DFT results

compound, symmetry, case, method, remark, result, experiment
BiI3, P-31m, -, PBE+D3(BJ), -, mean electron effective mass 0.35 electron masses, -
CsCl-type VFe, -, using the VRu cell parameters, PBEsol, doubtful, computed band gap 0.00 eV, -
ZnCl2, R-3m, -, PBE+D3(BJ), doubtful, hole mass (harmonic mean over directions) 1.762 m_e, -
Y2O3, C2/m, pressure: 2 GPa, PBEsol, -, computed band gap 4.15 eV, Y2O3 (Ia-3) at ambient pressure: band gap = 5.6 eV (approximate value)
CaHfH6, C2/m, -, PET-MAD-S 1.6 (machine-learned potential), -, lowest optical phonon at the zone centre (negative if imaginary) -471.8 cm⁻¹, -
ScLu2AlO6, P-6m2, -, PBE, -, bulk modulus 166 GPa, -
BSb, -, nanosheet, HSEsol, -, electron affinity 4.21 eV, -
WSTe, R3m, -, HSE06@PBE, -, computed band gap 0.89 eV, -
ZrTi2O6, C2, -, HSE06, -, computed smallest direct gap 5.557 eV, -
LiNa5S6, Amm2, -, LDA, -, hole mass (harmonic mean over directions) 0.869 m_e, -
K3W4O12, Im-3m, +1% uniaxial strain along [001], PBEsol, -, density 7.335 g/cm³; mean distance to the nearest neighbour 2.072 Å; shortest distance from O to its first shell of neighbours 1.941 Å; longest distance from O to its first shell of neighbours 1.963 Å; mean transverse strain -0.133 %, -
Cd2AlO4, Fd-3m, -, PBE, -, density 5.874 g/cm³; mean distance to the nearest neighbour 1.956 Å; lattice constant a 8.939 Å; mean distance from the Cd site to its 6 nearest neighbours 2.305 Å, -
GaAlSeO6, P-421m, -, PET-MAD-S 1.6 (machine-learned potential), -, lowest optical phonon at the zone centre (negative if imaginary) 151.8 cm⁻¹, -
TaPO, P21/c, -, LDA, -, density of states within about 0.4 eV of the Fermi level 0.363 states/eV per atom, -
PtNiCo3, P3m1, using the PtNiAl3 cell parameters, PBEsol, -, mean distance to the nearest neighbour 2.464 Å; mean distance from the Co site to its first shell of neighbours 2.641 Å, -
SnNb2S6, -, nanosheet, PBEsol, -, lattice constant a 3.193 Å; lattice constant b 19.94 Å; mean distance to the nearest neighbour 2.492 Å; height between the outermost atoms 3.820 Å, -
Ta2Nb4AsP5, Cm, -, PET-MAD-S 1.6 (machine-learned potential), -, bulk modulus 167 GPa, -
Mo4CP2, P-62m, -, SevenNet-l3i5 (machine-learned potential), -, formation energy -0.40 eV per atom, -
perovskite KZnF3, Pm-3m, +2% axial strain in the [001] direction, PBE+D3, doubtful, hole mass (harmonic mean over directions) 1.115 m_e, -
BiSbTe3, -, "sheet, +1.5% uniaxial strain in its plane, at right angles to a shortest lattice vector, other dimensions held", LDA, -, electron affinity 4.01 eV, -
dyscrasite (Ag3Sb), Pmm2, -1.6% axial strain in the [100] direction, PBEsol, -, volume 18.7 Å³ per atom, unstrained Ag3Sb (Pmm2): volume = 18.69 Å³/atom (diffraction)
WReO6, P4/mmm, -, revPBE, -, lowest optical phonon at the zone centre (negative if imaginary) 30.34 cm⁻¹, -
ordered InSe0.5S0.5, -, nanosheet, LDA, -, lattice constant a 3.881 Å; mean distance to the nearest neighbour 2.558 Å; height between the outermost atoms 5.207 Å, -
YZr3, Pm-3m, -, PBE, -, mean Fermi velocity 3.532 10⁵ m/s; shear modulus (Hill average) 27.65 GPa; Young's modulus (Hill average) 73.65 GPa; elastic constant C11 91.53 GPa; elastic constant C12 63.71 GPa; elastic constant C44 43.68 GPa, -